Computed values

RbAuSe2S (C2/c) by r²SCAN+rVV10 => mean Bader basin volume (Rb) 28.6 Å³, mean Bader basin volume (Au) 29.4 Å³, mean Bader basin volume (Se) 28.8 Å³, mean Bader basin volume (S) 29.1 Å³
La-Cu-Al compound LaCu2Al2 (I4/mmm) by r2SCAN => mean Bader basin volume (La) 22.0 Å³, mean Bader basin volume (Cu) 23.0 Å³, mean Bader basin volume (Al) 12.6 Å³
calcium indium germanide Ca2InGe2 (P4/mbm) by r2SCAN => bulk modulus 52 GPa
Bi2OSe2 (Ibam) by r2SCAN => theoretical least direct gap slope with log volume -1.10 eV
lithium calcium rhenium nitride Li3CaReN3 (R-3) by r2SCAN => nearest neighbours (Re–N) 1.89 Å, nearest neighbours (Li–N) 1.94 Å, nearest neighbours (Ca–N) 2.56 Å
cubic Lu2O3 by r2SCAN => mean Bader basin volume (Lu) 12.3 Å³, mean Bader basin volume (O) 15.0 Å³
Ba5Sb2OSe (P4/mmm) by r²SCAN+rVV10 => formation energy -1.89 eV/atom
Pd-Cu-Ag compound Pd2CuAg (P4/mmm) by r2SCAN => reflectance (450 nm) 51 %, reflectance (550 nm) 58 %, reflectance (633 nm) 63 %, reflectance (650 nm) 63 %
Rh-Ir-Pd-Pt compound RhIrPdPt (R3m) by r2SCAN => mean Bader charge (Rh) 0.16 e, mean Bader charge (Ir) -0.04 e, mean Bader charge (Pd) 0.04 e, mean Bader charge (Pt) -0.16 e
FeSc2NpO8 (Cmmm) by r²SCAN+U => hole mass (along c) 1.8 m_e, hole mass (along a) 3.7 m_e, hole mass (along b) 8.8 m_e
Ba-Zn-In compound Ba2Zn3In (Fmmm) by r2SCAN => absorption of a small sphere in water (400 to 700 nm) 30 μm²/μm³, absorption of a small sphere in water (700 to 1350 nm) 8.1 μm²/μm³
Co-Ni compound CoNi (I41/amd) by r2SCAN => nearest neighbours (Co–Co) 2.45 Å, nearest neighbours (Co–Ni) 2.45 Å
AcOBr (P4/nmm) by GW (G₀W₀@r²SCAN) => theoretical least direct gap 6.39 eV, quasiparticle weight at valence top 0.79, quasiparticle weight at conduction bottom 0.85, theoretical band gap with spin-orbit coupling 6.21 eV, theoretical least direct gap with spin-orbit coupling 6.21 eV
strontium scandium indium oxide SrScIn4O8 (R3m) by r2SCAN => width of hyperbolic range 0.00 eV, mean interband ε2 from 800 to 2500 nm 1.2
C8H10I2 (C2/c) by r²SCAN+rVV10 shifted to the HSE06 gap => onset of direct absorption at 1 per μm 4.57 eV, theoretical onset above band gap 0.20 eV, onset of direct absorption at 10 per μm 4.75 eV, direct absorption at 589 nm 0.00 per μm, efficiency of an ideal solar cell 0.5 μm thick by direct absorption 0.0 %
BiSc4Sb2Te (P2/m) by r²SCAN+rVV10 => elastic constant (C46) 18.9 GPa
Rh2Pt2Cu (C2/m) by r2SCAN => bulk modulus 253 GPa
C38H36 (P-1) by r²SCAN+rVV10 => volume 9.0 Å³/atom; vs expt.: volume 9.43 Å³/atom (90 K, diffraction)
silver manganese tin selenide AgMn2SnSe4 (I-42m) by r²SCAN+rVV10 => bulk modulus 50 GPa
manganese iron rhodium germanide MnFeRhGe (Pmn21) by r2SCAN => log moment slope with log volume 1.12, hydrostatic bulk modulus 149 GPa
Ni-Pd-Au compound NiPd6Au2 (Fmmm) by r2SCAN => resistivity times mean free path along worst axis 11.4 ×10⁻¹⁶ Ω m², spin polarisation of current 28 %
sodium lithium manganese bromide Na2LiMnBr6 (P1) by r²SCAN+U+rVV10 => hole mass (at 16° from [01−1]) 1.1 m_e, hole mass (at 20° from c) 4.2 m_e, hole mass (at 13° from the normal to the bc plane) 9.3 m_e
yttrium bismuth oxide Y3BiO7 (Cmcm) by r2SCAN => elastic constant (C11) 251 GPa, elastic constant (C12) 91.1 GPa, elastic constant (C13) 109 GPa, elastic constant (C22) 280 GPa, elastic constant (C23) 107 GPa, elastic constant (C33) 271 GPa
lanthanum americium chloride LaAmCl4 (C2/c) by r²SCAN+rVV10 => net magnetic moment 0.00 μB/atom